Q: What does r2SCAN+rVV10 give for ordered W$_{0.25}$Mo$_{0.75}$Se$_{2}$ [No. 187]?
A: The linear thermal expansion coefficient α$_{a}$ at 300 K is 6.9 10⁻⁶/K, the axial thermal expansivity (1/b)(db/dT) at 300 K is 6.9 10⁻⁶/K and the linear thermal expansion coefficient along the c axis at 300 K is 10.0 10⁻⁶/K.

Q: What does DFT-r2SCAN give for NiAs-type CrTe [P63/mmc]?
A: The linear thermal expansion coefficient α$_{a}$ at 300 K is 11.8 10⁻⁶/K, the axial thermal expansivity (1/b)(db/dT) at 300 K is 11.8 10⁻⁶/K and the linear thermal expansion coefficient along the c axis at 300 K is 24.0 10⁻⁶/K.
Experimentally, CrTe (P63/mmc) has a linear thermal expansion coefficient of -9.6 10⁻⁶/K (280 to 340 K, variable-temperature X-ray diffraction).

Q: What does DFT-r2SCAN give for Ba4IrO6 [R-3c]?
A: The linear thermal expansion coefficient α$_{a}$ at 300 K is 13.3 10⁻⁶/K, the axial thermal expansivity (1/b)(db/dT) at 300 K is 13.3 10⁻⁶/K and the linear thermal expansion coefficient along the c axis at 300 K is 8.9 10⁻⁶/K.

Task: estimate the DFT-r2SCAN result for Ba$_{3}$Y$_{2}$Cu$_{2}$PtO$_{10}$ [No. 12].
Answer: linear thermal expansion coefficient α$_{a}$ at 300 K 11.9 10⁻⁶/K, axial thermal expansivity (1/b)(db/dT) at 300 K 11.3 10⁻⁶/K and linear thermal expansion coefficient along the c axis at 300 K 6.9 10⁻⁶/K

Task: estimate the DFT-r2SCAN result for MoN [P63/mmc].
Answer: linear thermal expansion coefficient α$_{a}$ at 300 K 8.8 10⁻⁶/K, axial thermal expansivity (1/b)(db/dT) at 300 K 8.8 10⁻⁶/K and linear thermal expansion coefficient along the c axis at 300 K 4.1 10⁻⁶/K

Task: estimate the DFT-r2SCAN result for Ca$_{2}$Rh$_{5}$B$_{4}$ [No. 69].
Answer: linear thermal expansion coefficient α$_{a}$ at 300 K 10.5 10⁻⁶/K, axial thermal expansivity (1/b)(db/dT) at 300 K 7.3 10⁻⁶/K and linear thermal expansion coefficient along the c axis at 300 K 7.0 10⁻⁶/K

Task: estimate the DFT-r2SCAN result for MoRu$_{3}$ [No. 194].
Answer: linear thermal expansion coefficient α$_{a}$ at 300 K 6.0 10⁻⁶/K, axial thermal expansivity (1/b)(db/dT) at 300 K 6.0 10⁻⁶/K and linear thermal expansion coefficient along the c axis at 300 K 8.7 10⁻⁶/K

Task: estimate the DFT-r2SCAN result for NdIr2B2 [Fddd].
Answer: linear thermal expansion coefficient α$_{a}$ at 300 K 10.2 10⁻⁶/K, axial thermal expansivity (1/b)(db/dT) at 300 K 4.4 10⁻⁶/K and linear thermal expansion coefficient along the c axis at 300 K 2.9 10⁻⁶/K

Task: estimate the DFT-r2SCAN result for rhombohedral Al$_{4}$C$_{3}$.
Answer: linear thermal expansion coefficient α$_{a}$ at 300 K 5.3 10⁻⁶/K, axial thermal expansivity (1/b)(db/dT) at 300 K 5.3 10⁻⁶/K and linear thermal expansion coefficient along the c axis at 300 K 6.7 10⁻⁶/K

Task: estimate the DFT-r2SCAN result for BaSrTa$_{2}$O$_{7}$ [No. 71].
Answer: linear thermal expansion coefficient α$_{a}$ at 300 K 4.8 10⁻⁶/K, axial thermal expansivity (1/b)(db/dT) at 300 K 6.5 10⁻⁶/K and linear thermal expansion coefficient along the c axis at 300 K 16.0 10⁻⁶/K

Q: What does r2SCAN+U give for CrVO$_{4}$-III?
A: The linear thermal expansion coefficient α$_{a}$ at 300 K is 3.1 10⁻⁶/K, the axial thermal expansivity (1/b)(db/dT) at 300 K is 4.0 10⁻⁶/K and the linear thermal expansion coefficient along the c axis at 300 K is 6.5 10⁻⁶/K.

Q: What does DFT-r2SCAN give for ordered Mg$_{0.25}$Zn$_{0.75}$O [No. 8]?
A: The linear thermal expansion coefficient α$_{a}$ at 300 K is 3.3 10⁻⁶/K, the axial thermal expansivity (1/b)(db/dT) at 300 K is 4.8 10⁻⁶/K and the linear thermal expansion coefficient along the c axis at 300 K is 5.6 10⁻⁶/K.

Q: What does DFT-r2SCAN give for Y5Ge3 [P63/mcm]?
A: The linear thermal expansion coefficient α$_{a}$ at 300 K is 8.6 10⁻⁶/K, the axial thermal expansivity (1/b)(db/dT) at 300 K is 8.6 10⁻⁶/K and the linear thermal expansion coefficient along the c axis at 300 K is 13.6 10⁻⁶/K.

Q: What does DFT-r2SCAN give for eta-MgZn2 [P63/mmc]?
A: The linear thermal expansion coefficient α$_{a}$ at 300 K is 21.0 10⁻⁶/K, the axial thermal expansivity (1/b)(db/dT) at 300 K is 21.0 10⁻⁶/K and the linear thermal expansion coefficient along the c axis at 300 K is 20.0 10⁻⁶/K.

Q: What does DFT-r2SCAN give for V3S4 [P63/m]?
A: The linear thermal expansion coefficient α$_{a}$ at 300 K is 12.2 10⁻⁶/K, the axial thermal expansivity (1/b)(db/dT) at 300 K is 12.2 10⁻⁶/K and the linear thermal expansion coefficient along the c axis at 300 K is 11.6 10⁻⁶/K.

Task: estimate the DFT-r2SCAN result for zircon-type LuVO4 [I41/amd].
Answer: linear thermal expansion coefficient α$_{a}$ at 300 K 1.2 10⁻⁶/K, axial thermal expansivity (1/b)(db/dT) at 300 K 1.2 10⁻⁶/K and linear thermal expansion coefficient along the c axis at 300 K 9.0 10⁻⁶/K
Measurements on LuVO4 (I41/amd) find a linear thermal expansion coefficient of 3.6 10⁻⁶/K (in the basal plane, 298 to 1273 K, high-temperature powder XRD) and a linear thermal expansion coefficient of 11.8 10⁻⁶/K (along c, 298 to 1273 K, high-temperature powder XRD).